Calculated properties

NbVPd₂ [P4/mmm]
functional: MACE-MPA-0 (machine-learned potential)
mean atomic volume: 15.4 Å³ per atom

Hf₂Ni₂AlSb [I4̄2d]
functional: HISS
mean atomic volume: 17.7 Å³ per atom

hexagonal cadmium telluride
functional: PBEsol
mean atomic volume: 34.2 Å³ per atom
expt.: CdTe (F-43m): volume = 34.01 Å³/atom (diffraction)

K2LaRuO6 [Fm-3m]
functional: PBEsol
mean atomic volume: 15.1 Å³ per atom

SrPdCu₄ [P6̄m2]
functional: vdW-DF-cx
mean atomic volume: 16.1 Å³ per atom

Zr₄C₂TeSe [P6̄m2]
functional: HSE06
mean atomic volume: 17.1 Å³ per atom

B19 NbPt
functional: PET-OMAD-S (machine-learned potential)
mean atomic volume: 15.9 Å³ per atom

Ca₃YAl₈ [P3m1]
functional: r2SCAN
mean atomic volume: 20.9 Å³ per atom

PbZn₄S₂Se₃ [R3m]
functional: HSE06
mean atomic volume: 24.5 Å³ per atom

Hf₃ZrSn₂ [P4̄m2], -1.5% isotropic strain within the (001) plane
functional: vdW-DF-cx
mean atomic volume: 21.6 Å³ per atom

CdHgS₂ [P4̄m2], pressurized to 8 GPa
functional: LDA
mean atomic volume: 22.2 Å³ per atom

Cu5In [P-62m]
functional: AM05
mean atomic volume: 12.8 Å³ per atom

TaCr₂ [Fd3̄m], [111] axis strained uniaxially by -2%
functional: BEEF-vdW
mean atomic volume: 13.8 Å³ per atom
expt.: unstrained TaCr2 (P63/mmc): volume = 14.11 Å³/atom (diffraction)

CoAuNi [I4mm]
functional: EAM (force field)
mean atomic volume: 13.0 Å³ per atom

Nb₉Fe₂Ru [C2/m], +1% isotropic strain within the (001) plane
functional: r2SCAN
mean atomic volume: 16.4 Å³ per atom

BeCdZnS₃ [Cm]
functional: PBEsol
mean atomic volume: 18.9 Å³ per atom